Calculated properties

| compound | space group | system | functional | remark | result | experiment |
|---|---|---|---|---|---|---|
| WV3Si2Ge2 | #6 | strained +1.5% in shear between [010] and [100] | DFT (r2SCAN) | - | density of states within about 0.2 eV of the Fermi level 0.581 states/eV per atom; energy relative to the unstrained cell 0.113 meV/atom; shear stress 0.093 GPa | - |
| Cd4SnSiO8 | P2/m | - | SevenNet-0 (machine-learned potential) | - | volume 12 Å³/atom | - |
| Ti3Sn | #221 | - | PET-OMat-S (machine-learned potential) | - | lowest optical phonon at the zone centre (negative if imaginary) 141.2 cm⁻¹ | - |
| HfSSe | - | two-dimensional crystal, both in-plane lattice constants changed by +1.6% | DFT-PBE | - | electron affinity 4.9 eV | - |
| ScBi2AlO6 | #44 | - | DFT (r2SCAN) | doubtful: it includes the strain energy of another functional's geometry | formation energy -2.3 eV/atom | - |
| BaAlSiH | #156 | +3% biaxial strain in (10-10), no Poisson relaxation | GW (G0W0 from PBE) | doubtful: the step to a band edge, which was taken from another method's bands, may not hold here | calculated band gap 0.9 eV | - |
| Ge2SbGaTe5 | P3m1 | P3m1 order with 10% unlike pairs | DFT-PBE | doubtful: it includes the strain energy of another functional's geometry | energy relative to the P3m1 order with 20% unlike pairs 7.851 meV/atom | - |
| Ba2ZrTaO6 | #123 | - | MACE-MPA-0 (machine-learned potential) | - | lowest optical phonon at the zone centre (negative if imaginary) 72.74 cm⁻¹ | - |
| Ag3ClBr2 | P-3m1 | - | DFT-PBE | - | lowest optical phonon at the zone centre (negative if imaginary) 24.45 cm⁻¹ | - |
| ZrMoSi4 | #3 | - | LAK | - | density of states within about 0.4 eV of the Fermi level 0.255 states/eV per atom | - |
| LaPb2TaO6 | #12 | - | DFT-PBEsol | - | calculated smallest direct gap 1.882 eV | - |
| ordered Sn0.125Si0.875 | #121 | constrained to the GeSi7 lattice | DFT (r2SCAN) | - | elastic constant C33 174.1 GPa; elastic constant C44 76.09 GPa; Poisson's ratio (Hill average) 0.266; longitudinal speed of sound in a polycrystal 7.815 km/s; transverse speed of sound in a polycrystal 4.416 km/s; elastic Debye temperature 534.9 K | - |
| VHfTaSe6 | #156 | biaxially strained by +3% in the (0001) plane | DFT (r2SCAN) | - | density of states within about 0.2 eV of the Fermi level 0.449 states/eV per atom; spin polarisation near the Fermi level 46.18 %; largest spin moment on one atom 1.534 μB | - |
| ZnSnN2 (zinc tin nitride) | #160 | +2% biaxial strain in (0001), no Poisson relaxation | DFT (r2SCAN) | - | mean distance to the nearest neighbour 2.062 Å; shortest distance from Zn to its first shell of neighbours 2.069 Å; longest distance from Zn to its first shell of neighbours 2.127 Å | - |
| PbNi2O3 | #65 | constrained to the PbPd2O3 lattice | DFT (LDA) | - | density of states within about 0.2 eV of the Fermi level 0.875 states/eV per atom; spin polarisation near the Fermi level -57.51 %; largest spin moment on one atom 0.647 μB | - |
| paraelectric hexagonal YGaO3 | - | - | DFT (r2SCAN) | - | mean electron effective mass 0.37 m_e | - |
| Li5AgCl6 | #164 | - | DFT-PBE | - | mean electron effective mass 0.75 m_e | - |
| TiSiO4 (titanium orthosilicate) | #216 | - | MACE-MPA-0 (machine-learned potential) | - | lowest optical phonon at the zone centre (negative if imaginary) -57.97 cm⁻¹ | - |
| CrFeZnAl | #99 | - | SCAN | - | density of states at the Fermi level 0.292 states/eV per atom; mean Fermi velocity 3.761 10⁵ m/s; spin polarisation near the Fermi level -1.48 %; largest spin moment on one atom 2.897 μB | - |
| TiReS4 | #187 | at 6 GPa | rev-vdW-DF2 | - | volume 17 Å³/atom | - |
| Ru2Ni5Ge2Si2 | P3m1 | - | MACE-MPA-0 (machine-learned potential) | without LO-TO splitting | highest zone-center phonon frequency 366 cm-1 | - |
| rhombohedral Al4C3 | R-3m | +3.6% biaxial strain in the (11-20) plane | DFT-PBEsol | - | energy relative to the unstrained cell 31.86 meV/atom; mean in-plane stress, positive in tension 11.55 GPa | - |
| GeBi3SbTe7 | P3m1 | +1.2% biaxial strain in the (0001) plane | DFT (LDA) | - | hole mass (harmonic mean over directions) 0.112 m_e | - |
| NaCl-type hafnium(IV) carbide | - | - | SCAN | - | volume 12 Å³/atom | - |
| α′-NaV2O5 | - | at 12 GPa | DFT-PBEsol | - | calculated band gap 0.0 eV | NaV2O5 (Pmmn) at ambient pressure: optical gap 0.9 eV (single crystal, 300 K, ellipsometry) |
| Mo2WN3 | Cmc21 | - | MACE-MPA-0 (machine-learned potential) | - | lowest optical phonon at the zone centre (negative if imaginary) 110.7 cm⁻¹ | - |
| CuSn4 | #139 | - | PET-OMat-S (machine-learned potential) | - | formation energy 0.1 eV/atom | - |
| Pb2ZrTiO6 (lead zirconate titanate 50/50) | #99 | uniaxial [110] strain of +0.5% | DFT-PBEsol | - | volume 14 Å³/atom | - |
| ReMoO6 | P4212 | - | DFT-PBEsol | - | density 5.830 g/cm³; mean distance to the nearest neighbour 1.856 Å; lattice constant a 5.323 Å; lattice constant c 7.604 Å; mean distance from the Re site to its 5 nearest neighbours 1.870 Å | - |
| ordered Mo0.25W0.75 | #225 | - | DFT-PBE | - | density of states within about 0.2 eV of the Fermi level 0.501 states/eV per atom; mean Fermi velocity 5.308 10⁵ m/s | - |
| LiTaO3 (lithium metatantalate) | #63 | - | DFT-PBEsol | - | longest distance from Li to its first shell of neighbours 2.038 Å | - |
| BaMgF4 (barium magnesium tetrafluoride) | #123 | - | HSE06@PBE | - | calculated smallest direct gap 7.449 eV | BaMgF4 (Cmc21): optical gap 9.5 eV (absorption onset from transmission and excitation spectra) |